Calculations on ordered Ga$_{0.5}$Al$_{0.5}$P (No. 8) (uniaxial [010] strain of -2.25%) with PBE yield an average volume per atom of 20.6 Å3/atom.
Calculations on Mg4Sb2BrCl (P2/m) with PBE (remark: doubtful: the cells may differ in a second way, such as a distortion that only some of them made, so their differences needn't come from the stated change) yield a mass per unit volume of 2.946 g/cm³, a mean nearest-neighbour (NN) spacing of 2.545 angstrom, a cell parameter a of 7.774 angstrom, a b lattice parameter of 4.492 angstrom, a unit-cell parameter c of 7.799 angstrom and a ∠(a, c) of the conventional cell of 109.3 °.
With RPBE, we obtain for Pb5C4Ge (P3m1) a D(E) averaged from about 0.2 eV below to about 0.2 eV above E$_{F}$ of 0.249 states/eV per atom.
With PBE, we obtain for GaInNAs (No. 156) (remark: doubtful) a Fermi-surface average of v$_{F}$ of 3.498 10⁵ m/s.
With CHGNet 0.3.0 (machine-learned potential), we obtain for cubic perovskite PbSnO3 (Pm-3m) an average volume per atom of 14.1 Å3/atom. When PbSnO3 (Fd-3m) is measured, the volume is 15.39 Å³/atom (diffraction).
Calculations on Mn$_{2}$Ti Laves phase (-1.2% (0001) biaxial strain) with PBE yield an average volume per atom of 12.5 Å3/atom. As measured, unstrained Mn2Ti (P63/mmc) has a volume of 13.38 Å³/atom (diffraction).
With r²SCAN, we obtain for WNiPb$_{2}$O$_{6}$ (No. 225) a cell parameter a of 7.947 angstrom, a mass per unit volume of 9.966 g/cm³, a mean nearest-neighbour (NN) spacing of 2.115 angstrom, a minimum first-shell coordination distance d$_{min}$ of Pb of 2.810 angstrom and a longest Pb–neighbour distance in the first coordination sphere of 2.810 angstrom. In experiments on WNiPb2O6 (Fm-3m), a = 7.977 Å (cubic perovskite, 298 K, synthesised at high pressure, X-ray powder diffraction).
Calculations on AgSeVO$_{5}$ (No. 57) (-1.5% (100) biaxial strain) with PBEsol yield a longest V–neighbour distance in the first coordination sphere of 1.974 angstrom and an out-of-plane strain ε$_{⊥}$ for the (100) orientation of 3.032 %.
Calculations on ordered Cd$_{0.75}$Zn$_{0.25}$Se$_{0.75}$Te$_{0.25}$ (No. 156) with r²SCAN yield an average volume per atom of 28.8 Å3/atom.
Calculations on Al$_{3}$Cr (No. 221) (at the lattice parameters of CrIr$_{3}$) with PBEsol yield a net spin moment of 0.59 μB/atom.
Calculations on 51R-SiC with r²SCAN+rVV10 yield a CBM effective mass of 0.47 m_e. In the lab, SiC (α, P63mc) shows an electron mass of 0.6 m_e (averaged effective mass).
Calculations on Ti3IrSi4 (Pm) with PET-OMat-S (machine-learned potential) (remark: without LO-TO splitting) yield a highest-frequency Γ mode without LO–TO splitting of 429 cm-1.
With MACE-MPA-0 (machine-learned potential), we obtain for CoO (No. 36) (remark: doubtful: it relaxed to a cell whose proportions differ from the given one's by over 8%) an average volume per atom of 12.4 Å3/atom. Measurements on CoO (Fm-3m) find a volume of 9.68 Å³/atom (diffraction).
Calculations on ordered Zr$_{0.25}$Ti$_{0.75}$N (No. 12) (uniaxial [001] strain of +1.5%) with PBE yield a longest N–neighbour distance in the first coordination sphere of 2.276 angstrom and an average transverse strain of -0.373 %.
With PBE, we obtain for VMgSrO$_{4}$ (No. 107) (P = 5 GPa) an average volume per atom of 11.8 Å3/atom.
With LDA (VWN), we obtain for Bi$_{3}$Sr (No. 221) (remark: doubtful) a D(E) averaged from about 0.2 eV below to about 0.2 eV above E$_{F}$ of 0.480 states/eV per atom and a Fermi-surface average of v$_{F}$ of 9.169 10⁵ m/s.